Simulation summary

Within HSE, orthorhombic La3AlS6 (space group Cmc21) is found to have an energy of formation of -2.17 eV/atom.

Mg18Ni8CdInSb8Te12 (space group Pm) was studied in r²SCAN, where its energy of formation equals -0.66 eV/atom.

Within r²SCAN+rVV10, GaNbSi22O48 (space group P1) is found to have an energy of formation of -2.99 eV/atom.

Within r²SCAN+U, FeCrO(PO4) (space group C2/c) is found to have an energy of formation of -2.27 eV/atom.

trigonal Ni3Au6In17Ga (space group P31m) was studied in r²SCAN, where its energy of formation equals -0.27 eV/atom.

Within r²SCAN, orthorhombic AlZr3Ge2Te3 (space group Pmmn) is found to have an energy of formation of -0.84 eV/atom.

Within r²SCAN, Heusler Co2FeGe is found to have an energy of formation of -0.21 eV/atom. When it is measured, the formation enthalpy is -46 kJ/mol, or -0.12 eV per atom (give or take 0.022, at 298 K, by direct synthesis calorimetry).

Within r²SCAN+rVV10, monoclinic PbGe6O14 (space group C2/m) is found to have an energy of formation of -1.75 eV/atom.

orthorhombic Fe5Al3 (space group Cmmm) was studied in r²SCAN, where its energy of formation equals -0.18 eV/atom.

Within r²SCAN, orthorhombic MnSiN2 (space group Pna21) is found to have an energy of formation of -1.04 eV/atom.

rhombohedral TiTa2N2 (space group R-3m) was studied in r²SCAN, where its energy of formation equals -1.34 eV/atom.

monoclinic CaScAl3O7 (space group P21/c) was studied in HSE, where its energy of formation equals -3.24 eV/atom.

Ga(NH2)F2 (space group Cc) was studied in r²SCAN, where its energy of formation equals -1.56 eV/atom.

Within r²SCAN, monoclinic Ag2Al6AsP3S4 (space group P2/m) is found to have an energy of formation of -0.79 eV/atom.

rhombohedral Ti2Ta2AlC3 (space group R-3m) was studied in r²SCAN, where its energy of formation equals -0.83 eV/atom.

triclinic Sr13YCu27PdO28 (space group P1) was studied in B3LYP, where its energy of formation equals -1.64 eV/atom.

TlZr4O2N3 (space group R-3m) was studied in r²SCAN, where its energy of formation equals -2.14 eV/atom.

Within r²SCAN+rVV10, monoclinic LiCd2AlS4 (space group P21) is found to have an energy of formation of -1.07 eV/atom.

monoclinic La2Tm3Ru2 (space group C2/c) was studied in GGA-PBEsol, where its energy of formation equals -0.32 eV/atom.

rhombohedral Y2ScNi2 (space group R-3) was studied in r²SCAN, where its energy of formation equals -0.32 eV/atom.

Within HSE, tetragonal K2CuAsS4 (space group I-4) is found to have an energy of formation of -0.74 eV/atom.

Within r²SCAN, trigonal Sr8Ag3Te10 (space group P-3m1) is found to have an energy of formation of -1.54 eV/atom.

Within r²SCAN, orthorhombic BeScAlO4 (space group Pnma) is found to have an energy of formation of -3.42 eV/atom.

Be8BCl3F16 (space group Imm2) was studied in r²SCAN, where its energy of formation equals -3.15 eV/atom.

triclinic FeGeO3 (space group P1) was studied in r²SCAN+U, where its energy of formation equals -1.76 eV/atom.

orthorhombic ordered K0.75Na0.25CuSe (space group Pmm2) was studied in optB86b-vdW, where its energy of formation equals -0.62 eV/atom.

Within r²SCAN+rVV10, tetragonal Be2CdGe5As2Te2 (space group P-4m2) is found to have an energy of formation of -0.20 eV/atom.

tetragonal RhHfTe (space group P4/nmm) was studied in r²SCAN, where its energy of formation equals -0.69 eV/atom.

Within r²SCAN+rVV10, Sr2La2As3 (space group R-3m) is found to have an energy of formation of -1.48 eV/atom.

Within r²SCAN, monoclinic Ni3IrGe4 (space group P21/m) is found to have an energy of formation of -0.29 eV/atom.

orthorhombic K2Hg3S4 (space group Pbcn) was studied in r²SCAN+rVV10, where its energy of formation equals -0.70 eV/atom.

monoclinic AgVF6 (space group C2/m) was studied in r²SCANh, where its energy of formation equals -2.57 eV/atom.